First-principles data

Sn4Cu3Au (010) (#12), 10.5 Å film by PET-OMat-S (machine-learned potential) => surface energy 0.74 J/m²
orthorhombic tridymite (SiO2) (C2221) by SevenNet-0 (machine-learned potential) => volume 15.8 Å³ per atom [measured: volume 15.08 Å³/atom (diffraction)]
pyrite-type ZnSe2 (Pa-3), (110) surface, 4.5 Å film by HSE06@PBE => electron affinity 3.98 eV
NiTiGe2 (#31) by GGA-PBEsol => formation energy -0.40 eV per atom
Al6CuAg (#47) by SCAN (remark: doubtful) => density of states within about 0.4 eV of the Fermi level 0.295 states/eV per atom
CdI2-type iridium ditelluride (10-11), 8.6 Å film by LDA => calculated band gap 0.00 eV [measured: bulk IrTe2 (C2/m): band gap 0 eV (a metal, no gap)]
Rh4MgCaO8 (#216) by SevenNet-0 (machine-learned potential) => formation energy -1.32 eV per atom
Sc3GaIn4N8 (#156), In_{Sc}[0] center (site 2 of 3), 48-atom cell, from the pure elements by PET-OMAD-S (machine-learned potential) => formation energy 3.69 eV
antifluorite dimagnesium plumbide (111), 15.9 Å film by PW91 (remark: doubtful: it includes the strain energy of another functional's geometry) => surface energy 0.39 J/m²
L12 Au3Ag (#221) by GGA-PBEsol => lattice constant a 4.074 Å
Sb2Se2Te (#166), two-dimensional crystal, 1 layer by revPBE+D3(BJ) => cleavage energy 0.65 J/m²
BiSbSe3 (Pnma), (100) surface, 11.6 Å film by HSE => calculated smallest direct gap 1.603 eV
NiCoV2Si2 (#160), Vac_{Si}[0] center (next to 3 Co and 1 Ni), 24-atom cell by GGA-PBEsol => net spin moment of the cell 0.000 μB, largest spin moment on one atom 0.000 μB
AlGaP2 (11-20) (#156), 9.7 Å film by revPBE+D3(BJ) => electron affinity 3.87 eV
GaAl3PSb3 (Pm) by GGA-PBEsol => bulk modulus 59 GPa
rock-salt RbCl (Fm-3m), (001) surface, 9.8 Å film by LDA => ionization potential 6.21 eV